1. Bi2S3, sheet: DFT-LDA calculated smallest direct gap 1.468 eV
2. ordered Ta0.5Nb0.5W (space group F-43m, No. 216), under 3 GPa: GGA-PBEsol (remark: without LO-TO splitting) highest zone-center phonon frequency 242 cm⁻¹
3. Mo3ReS8 (space group Pmm2, No. 25): PBE+D3(BJ) volume 17.1 Å³ per atom
4. TiFeO4 (space group C222), -0.75% uniaxial strain along [110]: GGA-PBEsol density of states within about 0.4 eV of the Fermi level 0.406 states/eV per atom, largest spin moment on one atom 2.069 μB, energy relative to the unstrained cell 0.299 meV/atom, uniaxial stress, positive in tension -1.054 GPa
5. lanthanum arsenide (LaAs) (space group P63/mmc, No. 194), starting from the NiAs-type structure: GGA-PBEsol bulk modulus 66 GPa [lab value: LaAs (Fm-3m): bulk modulus 92 GPa]
6. cesium copper trichloride (CsCuCl3) (space group P63/mmc, No. 194), under 1 GPa: GGA-PBEsol (remark: doubtful) volume 24.2 Å³ per atom [lab value: CsCuCl3 (P6122) at ambient pressure: volume 26.94 Å³/atom (diffraction)]
7. In4Sb3I3 (space group P2/m): PET-MAD-S 1.6 (machine-learned potential) volume 34.8 Å³ per atom
8. Ge2PBr, atomically thin sheet, in-plane strain: +2%, biaxial: r²SCAN hole mass (harmonic mean over directions) 0.287 m_e